dimolybdenum carbide (Pbcn), (1 1 0) facet, 7.4 Å slab / r2SCAN / calculated E_g 0.00 eV; vs observed: bulk Mo2C (alpha-Mo2C, orthorhombic, Pbcn): band gap 0 eV (a metal, no gap)
Ge2STe (P2_1/m) / HSE06 / calculated E_g 0.80 eV
CaLa2ThN4 (I4/mmm), (1 0 0) facet, 10.2 Å slab / HSE06 / calculated E_g 1.95 eV
YZr2N3 (I4/mmm), (001) surface, 13.9 Å film / HSE06 / calculated E_g 0.00 eV
Nb8W2Mo (C2/m), (1 1 0) facet, 8.5 Å slab / r2SCAN / calculated E_g 0.00 eV
HfTiN2 (R-3m), (11-20) facet, 4.6 Å slab / r2SCAN / calculated E_g 0.00 eV
antiferrodistortive strontium titanate / r2SCAN / calculated E_g 2.31 eV; vs observed: band gap 3.26 eV (perovskite, single crystal, 3 K, optical absorption)
CuAg3Br2Cl6 (Cm) / optB88-vdW / calculated E_g 0.00 eV
Hf2ZrSn2S10 (Cm), two-dimensional crystal, layer number N = 1 / GAM / calculated E_g 1.13 eV
Sn3Te (P4/mmm), (1 1 0) facet, 6.1 Å slab / r2SCAN+SOC / calculated E_g 0.00 eV
Ca2CuO2Cl2 (I4/mmm) / HSE06 / calculated E_g 0.00 eV; vs observed: band gap 2.0 eV (single crystal, 77 K, scanning tunnelling spectroscopy)
Y2PdGe (P21/m), (100) surface, 10.8 Å film / HSE06 / calculated E_g 0.00 eV